First-principles data

monoclinic ordered Mg0.5Zn0.5O in Pc | PBEsol (remark: without LO-TO splitting) | ω_max(Γ) 552 cm-1
cubic Si3N4 in Fd-3m, using the Ge3N4 cell parameters | PBEsol | min. optical phonon freq. at Γ (imag. as negative) 238.9 cm-1 | relative permittivity ε_r (electronic contribution, averaged over directions) 6.141 | directionally averaged long-wavelength refractive index 2.478 | optical anisotropy Δn (n_e − n_o) 0.000; vs lab value: unstrained Si3N4 (amorphous): electronic permittivity 3.8; unstrained Si3N4 (hexagonal): refractive index 2.04 (at 589.3 nm)
tetragonal Ca4ZnO5 in I4/mmm | r2SCAN (remark: doubtful) | directional harmonic mean hole mass ⟨1/m_h*⟩⁻¹ 1.101 m0
wurtzite MgS in P63mc | MACE-MPA-0 (machine-learned potential) | bulk elastic modulus 55 GPa; vs lab value: MgS (Fm-3m): bulk modulus 78.9 GPa (powder, high-pressure equation of state)
pyrite-type PtP2 | r2SCAN | calculated energy gap 1.33 eV
GaAlN2 in P3m1, -0.75% biaxial strain in the (11-20) plane | LDA | electron band mass 0.25 m0
SnO, 2D form, uniaxial strain of +4.8% parallel to the shortest primitive vector, no Poisson relaxation | PBE | CBM depth below vacuum 2.54 eV
TaWTe4, 2D form | PBE | mean density of states in a window of roughly ±0.2 eV centred on E_F 0.663 states/eV per atom
hexagonal Li2Pt in P6/mmm | PBEsol | c33 263.3 GPa | c44 19.10 GPa | Poisson's ratio ν_H in the Hill approximation 0.305 | polycrystalline P-wave velocity 3.655 km/s | transverse elastic wave velocity in the polycrystal 1.935 km/s | θ_D^el 272.5 K
Janus SnSSe | LDA | electron band mass 0.30 m0
TiSiC2 in P63mc | PBE | c33 258.1 GPa | c44 53.34 GPa
body-centered tetragonal ZnO, under 4.5 GPa | SevenNet-l3i5 (machine-learned potential) | average volume per atom 12.5 Å3/atom; vs lab value: ZnO (P63mc) at ambient pressure: volume 11.90 Å³/atom (293 K, diffraction)
orthorhombic Co2NiSi6 in Immm, under 8 GPa | PBEsol | average volume per atom 12.2 Å3/atom
monoclinic Rb2N2O3Se2S in Pm, (001)-plane biaxial strain: +1.6%, cell clamped out of plane | PBEsol | average nearest-neighbor distance 1.769 Å | shortest center-to-vertex distance in the N coordination polyhedron 1.243 Å | maximum distance from N to its first-shell neighbors 1.249 Å
Bi4Ti3O12 in I4/mmm, started as Fmmm | HSE06 | calculated energy gap 2.67 eV; vs lab value: Bi4Ti3O12 (phase not stated): band gap 3.2 eV
monoclinic ordered Pb3SnSe3.5Te0.5 in Pm | PBEsol | heat of formation -0.49 eV/atom
tetragonal ordered SrHf0.5Ti0.5O3 in P4/mmm | PBEsol (remark: doubtful: it includes the strain energy of another functional's geometry) | heat of formation -3.28 eV/atom
hexagonal LaI3 in P63/m | PET-MAD-S 1.6 (machine-learned potential) | min. optical phonon freq. at Γ (imag. as negative) 50.27 cm-1
tetragonal MoIrO6 in P4/mmm, under 20 GPa | PBEsol | Fermi-level density of states 0.303 states/eV per atom
trigonal ordered Hf0.5Zr0.5N in P-3m1, P-3m1-ordered, unlike-pair fraction 38% | PBE | density 10.38 g/cc | average nearest-neighbor distance 2.278 Å | cell length a 3.171 Å | lattice constant c 21.88 Å
orthorhombic Ca3Sn2O7 in Cmcm | r2SCAN | average volume per atom 13.2 Å3/atom
cubic HfAg3 in Pm-3m | r²SCAN+rVV10 | average volume per atom 18.3 Å3/atom
monoclinic KLaCrO3 in C2 | PBEsol | shortest center-to-vertex distance in the Cr coordination polyhedron 1.926 Å | maximum distance from Cr to its first-shell neighbors 2.004 Å
tetragonal ordered AuMnAs0.5Sb0.5 in P4mm | PBE | net magnetization 0.05 Bohr magnetons per atom